Within LDA, ordered In0.8Al0.2P0.4Sb0.6 (Imm2, #44) (-1% biaxial strain parallel to (001)) is found to have a cell volume per atom of 28.8 Å³ per atom.
Within PBE, RuPbSe4 (Cmmm, #65) is found to have a cell volume per atom of 26.9 Å³ per atom.
Within SevenNet-0 (machine-learned potential), ordered AlTe0.5S0.5 (Fmmm, #69) (remark: doubtful: it relaxed to a cell whose proportions differ from the given one's by over 8%) is found to have a cell volume per atom of 25.4 Å³ per atom.
PbMg2N2 (P-3m1) was studied in r2SCAN, where its cell volume per atom equals 14.5 Å³ per atom.
Within rev-vdW-DF2, Sn8C7Ge (P3m1, #156) (+0.8% biaxial strain parallel to (0001)) is found to have a cell volume per atom of 17.8 Å³ per atom.
CoCuBaAs2 (I-4m2, #119) (-1% biaxial strain parallel to (001)) was studied in PBE, where its cell volume per atom equals 20.7 Å³ per atom.
Within MACE-MPA-0 (machine-learned potential), AlCoMnNb (F-43m, #216) (-1% biaxial strain parallel to (001)) is found to have a cell volume per atom of 13.2 Å³ per atom.
Al10CuTa (R-3, #148) (+2% uniaxial deformation along [0001]) was studied in PET-OMat-S (machine-learned potential), where its cell volume per atom equals 16.2 Å³ per atom.
Within MACE-MPA-0 (machine-learned potential), ordered AlSb0.2As0.8 (R3m, #160) is found to have a cell volume per atom of 24.4 Å³ per atom.
SrAl4 (I4/mmm) was studied in PET-OMat-S (machine-learned potential), where its cell volume per atom equals 22.3 Å³ per atom.
Within MACE-MPA-0 (machine-learned potential), Al3Zr3Y2 (Amm2, #38) (-2% biaxial strain parallel to (010)) (remark: doubtful: it relaxed to a cell whose proportions differ from the given one's by over 8%) is found to have a cell volume per atom of 22.0 Å³ per atom.
Within PBE, NbAgO3 (Fd-3m, #227) is found to have a cell volume per atom of 14.5 Å³ per atom. When NbAgO3 (Pbcm) is measured, the volume is 12.15 Å³/atom (292 K, diffraction).
Within rev-vdW-DF2, ordered PbTe0.5Se0.5 (Pmc21, #26) is found to have a cell volume per atom of 33.7 Å³ per atom.
Within r2SCAN, wurtzite InSb is found to have a cell volume per atom of 35.2 Å³ per atom. Experiment gives InSb (F-43m) a volume of 33.85 Å³/atom (diffraction).
Within r2SCAN, orthorhombic V2O5 (Pmmn, #59) is found to have a cell volume per atom of 12.6 Å³ per atom. Experiment gives it a volume of 12.91 Å³/atom (diffraction).
Within SevenNet-l3i5+D3(BJ) (machine-learned potential), In2Sc2YN5 (R3m, #160) (+0.75% uniaxial deformation along [1-100]) is found to have a cell volume per atom of 12.6 Å³ per atom.
Within GFN1-xTB (tight binding), ordered W0.75Mo0.25SSe (Pm, #6) (-0.75% uniaxial deformation along [010]) is found to have a cell volume per atom of 17.9 Å³ per atom.
ordered In0.5Al0.5P0.5Sb0.5 (R3m, #160) (-2% biaxial strain parallel to (0001)) was studied in r2SCAN, where its cell volume per atom equals 26.7 Å³ per atom.
ReNbS2Te2 (Pmn21, #31) (-1.2% biaxial strain parallel to (001)) was studied in rev-vdW-DF2, where its cell volume per atom equals 21.9 Å³ per atom.
hexagonal diamond Si (P63/mmc, #194) (+2.4% biaxial strain parallel to (0001)) was studied in SCC-DFTB (tight binding), where its cell volume per atom equals 21.1 Å³ per atom. Measurements on unstrained Si (Fd-3m) find a volume of 20.02 Å³/atom (300 K, diffraction).
Ni6PtCoSi4 (Pm, #6) (+1.6% uniaxial deformation along [010]) was studied in PBE, where its cell volume per atom equals 11.6 Å³ per atom.
Ni2HfSi2 (I4/mmm, #139) (-2.4% biaxial strain parallel to (001)) was studied in PBE, where its cell volume per atom equals 13.3 Å³ per atom.
Within GFN1-xTB (tight binding), Mo3TaS6Se2 (Pm, #6) (+1% biaxial strain parallel to (001)) is found to have a cell volume per atom of 18.2 Å³ per atom.
Within PBEsol, ordered Ba0.5Sr0.5TaO3 (P4/mmm, #123) (+0.8% uniaxial deformation along [100]) is found to have a cell volume per atom of 13.4 Å³ per atom.